ordered W₀.₅Mo₀.₅N (P3m1); PBEsol; lattice constant a 5.676 Å; lattice constant c 5.676 Å
PtPdSi₂ (Pmn2₁), Ni_Pd defect, 1-in-8 replacement; PBE; lattice constant a 3.542 Å; lattice constant b 5.623 Å; lattice constant c 6.048 Å; mean distance from the doped site to its 10 nearest neighbours 2.623 Å; change in volume per atom -1.069 %
GaAl3N4 (C222), under -2.4% of biaxial strain in the (110) plane ({100} on the underlying cubic axes); PBEsol; lattice constant a 4.306 Å; lattice constant b 4.521 Å; lattice constant c 8.584 Å
Li₂CdPd (Fm-3m), Sb_Pd defect, 1-in-8 replacement; r2SCAN; lattice constant a 6.267 Å; mean distance from the doped site to its 8 nearest neighbours 2.766 Å; change in volume per atom 3.109 %
TiFeSb (F-43m); PBE; lattice constant a 5.970 Å
2H delafossite CuAlO₂; PBEsol; lattice constant a 2.857 Å; lattice constant c 11.34 Å; vs expt.: a = 2.858, c = 11.293 Å (diffraction)
TeO2 (P43212), P substituting for O, 1 in 16; PBE; lattice constant a 5.082 Å; lattice constant c 7.769 Å; mean distance from the doped site to its nearest neighbour 2.484 Å; change in volume per atom 6.101 %
GaSb; PBEsol; lattice constant a 6.113 Å; density 5.567 g/cm³; mean distance to the nearest neighbour 2.647 Å; mean distance from Sb to its 4 nearest neighbours 2.647 Å; vs expt.: a = 6.095 Å (diamond-like), density 5.6137 g/cm³ (single crystal, 298 K)
3C-SiC (F-43m); PBE; lattice constant a 4.378 Å; vs expt.: a = 4.358 Å (β)
Pt₆STe₅ (Cm); PBEsol; lattice constant a 6.748 Å; lattice constant b 11.67 Å; lattice constant c 6.987 Å; density 11.76 g/cm³; mean distance to the nearest neighbour 2.506 Å; β of the conventional cell 109.2 °
Si₂CGe (Pmn2₁); PBEsol; lattice constant a 3.381 Å; lattice constant b 7.146 Å; lattice constant c 4.867 Å
Al₂AsBi (R3m); PBE; lattice constant a 4.293 Å; lattice constant c 21.14 Å; density 4.989 g/cm³; mean distance to the nearest neighbour 2.566 Å; shortest distance between two atoms 2.492 Å
Fe5Ni3 (C222), Zn substituting for Fe (site 3 of 4), under +2% of biaxial strain in the (001) plane ({110} on the underlying cubic axes), 10% Zn; PBEsol; lattice constant a 5.027 Å; lattice constant b 7.319 Å; lattice constant c 4.913 Å; mean distance from the doped site to its 12 nearest neighbours 2.525 Å; change in volume per atom 0.794 %
Li₂IrReO₆ (R-3); PBE; lattice constant a 5.143 Å; lattice constant c 13.34 Å
GaAs, Si_As defect, 1-in-16 replacement; PBE; lattice constant a 5.763 Å; mean distance from the doped site to its 4 nearest neighbours 2.424 Å; change in volume per atom -0.246 %
YNbB₄ (Pmmm); PBEsol; lattice constant a 3.151 Å; lattice constant b 3.519 Å; lattice constant c 5.518 Å
InGaN2 (I-42d); r2SCAN; lattice constant a 4.777 Å; lattice constant c 9.378 Å
NbMoS₂Se₂ (P-6m2); r2SCAN+rVV10; lattice constant a 3.325 Å; lattice constant c 12.61 Å
ZrN (I4/mmm), -0.75% biaxial strain in the (001) plane; PBE; lattice constant a 3.224 Å; lattice constant c 4.608 Å
MgCd₂Zn₃O₆ (P3m1), Fe_Zn defect (site 2 of 3), 1-in-9 replacement; PBE; lattice constant a 3.383 Å; lattice constant c 16.79 Å; mean distance from the doped site to its 4 nearest neighbours 1.960 Å; change in volume per atom 0.323 %
C14 Laves phase ZrRu₂; PBEsol; lattice constant a 5.117 Å; lattice constant c 8.486 Å; density 10.12 g/cm³; mean distance to the nearest neighbour 2.676 Å; shortest distance between two atoms 2.486 Å; vs expt.: a = 5.14, c = 8.51 Å (C14)
B1 InP; PBEsol; lattice constant a 5.448 Å
TaRu₂Al (P4/mmm), Mo_Ta defect, 1-in-8 replacement; PBE; lattice constant a 3.105 Å; lattice constant c 6.110 Å; mean distance from the doped site to its 8 nearest neighbours 2.700 Å; change in volume per atom -0.557 %
TiMoSeTe3 (P3m1), Cl substituting for Te (site 1 of 3), 16.7% Cl; rev-vdW-DF2; lattice constant a 3.534 Å; lattice constant c 13.44 Å; mean distance from the doped site to its 3 nearest neighbours 2.588 Å; change in volume per atom -2.603 %